Calculated properties

Compound; Space group; Case; measured; Theory; Remark; Result
zincblende BP; -; neutral vacant B site, supercell size: 54 atoms; -; GGA-PBE; doubtful; "M_tot per cell 0.184 μB; maximum atom-resolved spin moment 0.012 μB"
BN; F-43m; (110) surface, 7.7 Å film; -; LDA; -; VBM depth below vacuum 6.96 eV
Co5Ge2Si3; C2/m, No. 12; (100)-oriented surface, 17.9 Å slab; -; GGA-PBEsol; -; "DOS within ~0.2 eV of EF 0.616 states/eV per atom; spin polarisation near the Fermi level 6.44 %; maximum atom-resolved spin moment 0.483 μB"
EuY2Se4; I-42d; Cd substituting for Y, 1 in 8; -; GGA-PBE; -; energy of substitution 3.42 eV
Au; Fm-3m; -; -; GGA-PBEsol; doubtful; DOS within ~0.4 eV of EF 0.260 states/eV per atom
AuIn2Sb2; P2/c; (001) surface, 5.7 Å film; -; PBE+D3(BJ); -; vacuum work function 3.99 eV
InGaO3; R32, No. 155; -; InGaO3 (P63/mmc): volume = 11.42 Å³/atom (diffraction); GGA-PBE; -; volume per atom 11.6 A^3/atom
ScVAlAs; Pmn21, No. 31; (100)-oriented surface, 5.6 Å slab; -; GGA-PBEsol; -; vacuum work function 3.74 eV
SnSSe; P63mc, No. 186; -; SnSSe (alloy, P-3m1): band gap = 1.59 eV (nanostructure, diffuse reflectance); HSEsol; -; computed band gap 1.18 eV
Li2HCl; R-3m, No. 166; (10-10)-oriented surface, 6.7 Å slab; -; PBE+D3(BJ); -; VBM depth below vacuum 4.48 eV
Ti8C5; R-3m; neutral N interstitial, 26-atom cell, Ti-rich; -; r²SCAN; -; defect formation enthalpy ΔHf -4.04 eV
Si2GeSn; R3m; -; -; PET-MAD-S 1.6 (machine-learned potential); -; volume per atom 24.2 A^3/atom
RuCoSi2; P21; -; -; GGA-PBE; -; "DOS within ~0.2 eV of EF 0.416 states/eV per atom; spin polarisation near the Fermi level -17.10 %; maximum atom-resolved spin moment 0.735 μB"
MgHgS2; P4/mmm, No. 123; (110)-oriented surface, 10.9 Å slab; -; r²SCAN; doubtful; DOS within ~0.2 eV of EF 0.142 states/eV per atom
Cs2TiPCl; P-6m2, No. 187; -; -; r²SCAN; -; "DOS within ~0.2 eV of EF 0.501 states/eV per atom; spin polarisation near the Fermi level 84.09 %; maximum atom-resolved spin moment 1.383 μB"
petříčekite (CuSe2); -; (100)-oriented surface, 15.0 Å slab; -; r2SCAN+rVV10; -; DOS within ~0.2 eV of EF 0.439 states/eV per atom
rock-salt HfN; Fm-3m; Sn substituting for Hf, 1 in 27; -; PET-MAD-S 1.6 (machine-learned potential); -; energy of substitution 5.75 eV
TiTaCo6; P4/mmm; -; -; GGA-PBEsol; -; "lattice parameter a 3.567 Å; lattice parameter c 7.124 Å; density 10.67 g/cm3; nearest-neighbor distance averaged over all atoms 2.505 Å; mean bond length at the Ti site for 12-fold coordination 2.507 Å"
RuRh2Al3; P-3m1, No. 164; -; -; SCAN; doubtful: it includes the strain energy of another functional's geometry; E_f -1.21 eV per atom
ZrHfO4; P-4m2, No. 115; Ta dopant on a Hf site, site fraction 1/4; -; r²SCAN; -; "M_tot per cell 0.984 μB; maximum atom-resolved spin moment 0.672 μB"
YMn6Si4Ge2; P6/mmm, No. 191; -; -; MACE-MPA-0 (machine-learned potential); -; "arithmetic mean of the Voigt and Reuss shear moduli 81.86 GPa; Hill-averaged Young's modulus 199.7 GPa; second-order elastic constant C11 209.0 GPa; second-order elastic constant C12 70.93 GPa; second-order elastic constant C13 52.51 GPa; second-order elastic constant C33 308.6 GPa"
TaNb3Ru4; Cmmm; (010) surface, 12.0 Å film; -; GGA-PBE; -; specific surface energy 2.82 J/m²
NiAl3; R-3m, No. 166; (11-20)-oriented surface, 7.0 Å slab; -; vdW-DF-cx; -; vacuum work function 4.06 eV
FeBr3; R-3; neutral Fe vacancy, 32-atom cell; -; rev-vdW-DF2; -; computed gap between the highest occupied and lowest unoccupied levels 0.025 eV
HfMoSi; Pnma; (010) surface, 3.5 Å film; -; PET-OMat-S (machine-learned potential); -; specific surface energy 2.39 J/m²
Si4Ge3Sn; P3m1; neutral Si-on-Sn antisite, 32-atom cell; -; HSEsol; -; "computed largest energy gap near the Fermi level 0.638 eV; computed gap between the highest occupied and lowest unoccupied levels 0.638 eV"
rocksalt TaC; Fm-3m, No. 225; N dopant on a C site, site fraction 1/16; -; GGA-PBE; -; energy of substitution -0.77 eV
TlBiS2; R-3m, No. 166; neutral vacant S site, vs. pure elements, 28 atoms/cell; -; SCAN; doubtful: it includes the strain energy of another functional's geometry; defect formation enthalpy ΔHf 1.72 eV
Ti2SiGe; Pmmm, No. 47; neutral vacant Ge site, supercell size: 32 atoms; -; GGA-PBE; -; DOS within ~0.4 eV of EF 0.696 states/eV per atom
TiSnSe4; P-3m1; Nb substituting for Ti, under +1% of biaxial strain in the (0001) plane, 1 in 4; -; PBE+D3(BJ); -; energy of substitution 1.00 eV
FeSe; P4/nmm, No. 129; two-dimensional (2D) nanosheet, 1-layer; -; rev-vdW-DF2; doubtful; cleavage energy Ecl 0.38 J/m²
1T-TiSe2; P-3m1, No. 164; two-dimensional (2D) nanosheet, thickness of 3 layers; -; rev-vdW-DF2; -; DOS within ~0.2 eV of EF 0.317 states/eV per atom